Calculated properties

Mg2PdGa3 (Pmm2) by WC (remark: doubtful: it includes the strain energy of another functional's geometry) → formation energy -0.36 eV per atom
double perovskite Ba2CdTeO6 by LDA → calculated band gap 1.03 eV [observed: Ba2CdTeO6 (I4/m): band gap 3.3 eV (powder, diffuse reflectance)]
PbTaNbO6 (Cm) by SevenNet-l3i5 (machine-learned potential) → formation energy -2.40 eV per atom
LiCu2VSe2S2 (P2) by PBEsol → calculated band gap 0.84 eV
Rb2NbSeCl5 (I4mm) by optB88-vdW → bulk modulus 19 GPa
ScAl3N4 (P3m1) by WC → calculated band gap 2.92 eV
MgZnGa4O8 (R3m) by PET-MAD-S 1.6 (machine-learned potential) → lowest optical phonon at the zone centre (negative if imaginary) 129.6 cm⁻¹, mean lattice thermal conductivity at 300 K 16.60 W/(m K), lattice thermal conductivity across the c axis at 300 K 15.84 W/(m K), lattice thermal conductivity along the c axis at 300 K 18.13 W/(m K), mean lattice thermal conductivity at 300 K with a single isotope of each element 16.91 W/(m K) [observed: Zn0.5Mg0.5Ga2O4 (alloy, spinel, Fd-3m): thermal conductivity 10.34 W/(m K) (single crystal, 298 K)]
MgCdHgTe3 (P3m1) by PBEsol → bulk modulus 40 GPa
Nb2VN3 (Amm2) by PBEsol → volume 9.9 Å³ per atom
GaAlB2N4 (R3m) by optB86b-vdW → calculated smallest direct gap 3.516 eV
Ru2IrSi3 (P4/mmm) by r²SCAN → volume 12.7 Å³ per atom
La2GaSi (Pmc21) by HSE06 → calculated band gap 0.00 eV
K2CaSnS4 (P2/m) by PBEsol → mean electron effective mass 0.23 electron masses
In2Al3AsBi4 (R3m) by vdW-DF-cx → calculated band gap 0.00 eV
Li2TlAlSe4 (I-4) by r²SCAN → static dielectric constant 9.7
CoPd5 (P-62m), +0.75% (10-10) biaxial strain by LDA → net magnetic moment 0.64 μB per atom
TiTaNbRu3 (P4mm) by OFR2 → density of states within about 0.2 eV of the Fermi level 0.772 states/eV per atom
Cd2BiSbO6 (R-3) by PBEsol → elastic constant C13 92.09 GPa, elastic constant C33 172.1 GPa, elastic constant C44 61.85 GPa, Poisson's ratio (Hill average) 0.308, longitudinal speed of sound in a polycrystal 5.322 km/s, transverse speed of sound in a polycrystal 2.802 km/s
TiNb (Pm-3m) by r²SCAN → bulk modulus 140 GPa
CsAg2Cl3 (Immm) by SevenNet-l3i5 (machine-learned potential) → volume 29.4 Å³ per atom
CdAg2SnTe4 (I-42m) by PBEsol (remark: without LO-TO splitting) → highest zone-center phonon frequency 179 cm⁻¹
CaMgBiI (R-3m) by PET-OMat-S+D3(BJ) (machine-learned potential) → formation energy -1.04 eV per atom
In6GaP4As3 (R3m) by PET-OMat-S (machine-learned potential) → formation energy -0.24 eV per atom
Nb2Ta4Mo3 (P-3m1), at the lattice parameters of Nb2W4Mo3 by HSE06 → density of states within about 0.2 eV of the Fermi level 0.749 states/eV per atom
Ni2Ge (P63/mmc), +2% (0001) biaxial strain by MS-PBEl → volume 11.8 Å³ per atom
2H-SnS2 (P-3m1), -1.5% (0001) biaxial strain by r2SCAN+rVV10 → energy relative to the unstrained cell 5.666 meV/atom, mean in-plane stress, positive in tension -2.619 GPa
SrLu2S2H4 (I4/mmm), under uniaxial strain of +0.5% in the [100] direction by PBEsol → volume 14.1 Å³ per atom
Na3TaS4 (P-43m) by PBEsol → static dielectric constant 3.2
Al2Se3 (Cc), -1% (001) biaxial strain by r2SCAN+rVV10 → volume 24.4 Å³ per atom [observed: unstrained Al2Se3 (Cc): volume 24.63 Å³/atom (diffraction)]
Rh4Bi4Se3S (R3) by AM05 (remark: doubtful: the gap is so narrow that the bands may be inverted) → mean electron effective mass 0.35 electron masses
V2Cr3 (I4/mmm) by HISS → calculated band gap 0.00 eV
WSSe (P-6m2), +1.2% shear strain between [1-100] and [0001] by HSE06+D3 (remark: without LO-TO splitting) → highest zone-center phonon frequency 448 cm⁻¹ [observed: WSSe (P3m1): highest zone-centre phonon 422 cm⁻¹ (film, 1 layer, 10 K, Raman)]